Formula & Space group & Method & Result & observed \\
\hline
cubic K$_3$NbS$_4$ & I$\bar{4}$3m, no. 217 & HSE06 hybrid DFT & calculated minimum direct band gap 3.17 eV; density 2.36 g/cm^3; E$_{hull}$ (compound itself excluded from the hull) 36 meV/atom & - \\
triclinic RbSb$_3$O$_4$I$_2$ & P1, no. 1 & r2SCAN meta-GGA & calculated minimum direct band gap 2.01 eV & - \\
vacancy-ordered double perovskite Rb2PdBr6 & Fm-3m & r2SCAN+rVV10 & calculated minimum direct band gap 0.60 eV & - \\
skutterudite CeOs$_4$P$_{12}$ & - & DFT (PBEsol) & calculated minimum direct band gap 0.23 eV & optical gap 0.3 eV (filled skutterudite, optical) \\
MgC2 & P42/mnm & HSE06 hybrid DFT & calculated minimum direct band gap 3.91 eV & - \\
monoclinic KNaTi$_2$O$_5$ & Cm, no. 8 & HSE06 hybrid DFT & calculated minimum direct band gap 5.10 eV & - \\
monoclinic KSeO$_2$Cl & P2$_1$/m, no. 11 & HSE06 hybrid DFT & calculated minimum direct band gap 2.97 eV & - \\
LiBO2 & Pnma & HSE06 hybrid DFT & calculated minimum direct band gap 7.04 eV & LiBO2 (P21/c): optical gap 7.56 eV (vacuum-UV transmission cutoff) \\
orthorhombic cesium dichlorobromide (CsBrCl$_2$) & Pnma, no. 62 & r2SCAN+rVV10 & calculated minimum direct band gap 2.95 eV & - \\
MnTlAs & P4/nmm & HSE06 hybrid DFT & calculated minimum direct band gap 0.65 eV & - \\
orthorhombic Cd$_3$SnSe$_5$ & C222, no. 21 & r2SCAN+rVV10 & calculated minimum direct band gap 1.22 eV & - \\
Ag2PdCl4 & Cmce & HSE06 hybrid DFT & calculated minimum direct band gap 2.42 eV & - \\
orthorhombic Sb$_4$O$_5$ & Imm2, no. 44 & HSE06 hybrid DFT & calculated minimum direct band gap 3.18 eV & - \\
orthorhombic BaAl$_4$O$_7$ & Pnma, no. 62 & HSE06 hybrid DFT & calculated minimum direct band gap 6.27 eV & - \\
CsTlI2F4 & R-3m & HSE06 hybrid DFT & calculated minimum direct band gap 3.74 eV & - \\
tetragonal Al$_4$SiS$_4$ & I$\bar{4}$, no. 82 & HSE06 hybrid DFT & calculated minimum direct band gap 2.96 eV & - \\
trigonal PbZn(BO$_3$)Br & P3, no. 143 & HSE06 hybrid DFT & calculated minimum direct band gap 5.17 eV & - \\
tetragonal SrTa$_2$Cl$_{12}$ & P4/nbm, no. 125 & HSE06 hybrid DFT & calculated minimum direct band gap 3.47 eV; calculated E$_{gap}$ with SO coupling 3.45 eV & - \\
trigonal K$_2$SnAs$_2$S$_6$ & P$\bar{3}$, no. 147 & HSE06 hybrid DFT & calculated minimum direct band gap 2.10 eV & - \\
triclinic MgHgAsO$_4$ & P$\bar{1}$, no. 2 & HSE06 hybrid DFT & calculated minimum direct band gap 4.09 eV & - \\
orthorhombic mercury(II) bromide iodide (HgIBr) & Pmmn, no. 59 & HSE06 hybrid DFT & calculated minimum direct band gap 2.00 eV & HgIBr (alloy, Cmc21): band gap 2.7 eV (approximate absorption edge from UV-vis diffuse reflectance) \\
triclinic AlIBr$_4$Cl$_4$ & P1, no. 1 & rev-vdW-DF2 & calculated minimum direct band gap 1.77 eV & - \\
triclinic PbCd$_5$Ti$_7$O$_{20}$ & P1, no. 1 & HSE06 hybrid DFT & calculated minimum direct band gap 3.30 eV; calculated E$_{gap}$ with SO coupling 2.99 eV & - \\
Tl3NbTe4 & I-43m & HSE06 hybrid DFT & calculated minimum direct band gap 1.82 eV; calculated E$_{gap}$ with SO coupling 1.54 eV & - \\
monoclinic zinc pyrophosphate (Zn$_2$P$_2$O$_7$) & C2/c, no. 15 & HSE06 hybrid DFT & calculated minimum direct band gap 6.01 eV & - \\
orthorhombic bismuth(III) selenide (Bi$_2$Se$_3$) & Fddd, no. 70 & HSE06 hybrid DFT & calculated minimum direct band gap 1.06 eV; calculated E$_{gap}$ with SO coupling 0.61 eV & Bi2Se3 (tetradymite type, R-3m): band gap 0.28 eV \\
monoclinic V$_2$O$_3$(SO$_4$)$_2$ & P2$_1$/c, no. 14 & r2SCAN meta-GGA & calculated minimum direct band gap 2.51 eV & - \\
orthorhombic niobium oxytrifluoride (NbOF$_3$) & Fmmm, no. 69 & HSE06 hybrid DFT & calculated minimum direct band gap 4.75 eV & - \\
rhombohedral thorium nitride fluoride (ThNF) & R$\bar{3}$m, no. 166 & HSE06 hybrid DFT & calculated minimum direct band gap 3.28 eV & band gap 3.0 eV (approximate experimental value) \\
FrHBr2 & C2/m & HSE06 hybrid DFT & calculated minimum direct band gap 5.20 eV & - \\
orthorhombic CsGaOBr$_2$ & Pnma, no. 62 & HSE06 hybrid DFT & calculated minimum direct band gap 5.02 eV & - \\
rhombohedral SnAs$_2$Se$_4$ & R$\bar{3}$m, no. 166 & HSE06 hybrid DFT & calculated minimum direct band gap 0.71 eV & - \\